| Crystal | Space group | Case | Functional | Computed band gap [eV] | experiment |
|---|---|---|---|---|---|
| Ge4SiC3 | P3m1 | (11-20) surface, 6.7 Å film | PW91 | 0.00 | - |
| K4PtNiH4 | P4/mmm | - | HSEsol | 0.63 | - |
| Zn₆SeTe₅ | C2, #5 | (100) facet, 6.4 Å thick layer | HSE06@PBE | 2.31 | - |
| GeSiO4 | I41md | (110) surface, 6.5 Å film | PBE0 | 5.61 | - |
| TiGeO4 | Cmmm | (010) surface, 9.6 Å film | HSE06 hybrid DFT | 2.31 | - |
| WSi₂ (tungsten disilicide) | - | (110) thin film, roughly 11 Å in thickness, outermost W sites occupied by Ta | DFT (PBE) | 0.00 | - |
| MgZnO₂ | P3m1, #156 | (112̄0) facet, 6.6 Å thick layer | HSE06@PBE | 3.92 | MgZnO2 (alloy, P63mc): band gap = 4.5 eV (film) |
| CdZnSSe | R3m | (11-20) surface, 8.1 Å film | DFT (PBEsol) | 1.76 | Cd0.5Zn0.5S0.5Se0.5 (wurtzite, P63mc): band gap = 2.43 eV (film, 300 K, optical transmission) |
| CoNiAs₂ | P3̄m1, #164 | (112̄0) facet, 9.0 Å thick layer | DFT (PBE) | 0.00 | - |
| SiGe | Imm2 | (010) surface, 6.5 Å film, hydrogen-capped | DFT (PBE) | 0.85 | Si0.5Ge0.5 (alloy, amorphous): optical gap = 1.45 eV (film, hydrogenated a-Si,Ge:H, about 50 at.% Ge, glow discharge, Tauc plot) |
| BaCa2S3 | P-3m1 | (11-20) surface, 4.1 Å film | DFT (PBEsol) | 2.87 | - |
| ZrO2 | - | (100) film, about 8 Å thick | HSE06@PBE | 5.49 | - |
| BaSrTi₂O₆ (BST50) | Fm3̄m, #225 | - | DFT-LDA | 1.81 | Ba0.5Sr0.5TiO3 (alloy, Pm-3m): optical gap = 3.2 eV (film, spin-coated at 8000 rpm on Si(100), annealed 850 C, reflectance Tauc plot) |
| GaBN₂ | R3m, #160 | (112̄0) facet, 4.3 Å thick layer | HSE06@PBE | 2.05 | - |
| GaB₂As₃ | Imm2, #44 | (100) facet, 5.4 Å thick layer | PBE0@PBE | 1.22 | - |
| monoclinic gallium(III) selenide | - | (010) facet, 11.7 Å thick layer | HSE06@PBE | 2.15 | bulk Ga2Se3 (β, Cc): band gap = 2.04 eV (77 K, indirect, electroabsorption) |